Computed values

With r2SCAN, we obtain for Na<sub>2</sub>MnRhP<sub>2</sub> (P4/nmm) a density of 4.06 g/cc, an energy above the convex hull of competing phases of 13 meV/atom, a cohesive energy E<sub>c</sub> of 3.63 eV per atom and a DOS at the Fermi level of 0.51 per eV per atom. Calculations on TlBSe<sub>3</sub> (Cc) with PBE yield an average volume per atom of 26 Å^3/atom. Measurements on it find a volume of 24.00 Å³/atom (diffraction). Calculations on Tc<sub>3</sub>Fe (P6<sub>3</sub>/mmc) with r2SCAN yield an average volume per atom of 14 Å^3/atom. Calculations on TiTaMo (I4mm) with r2SCAN yield a ΔH<sub>f</sub> of -0.1 eV per atom.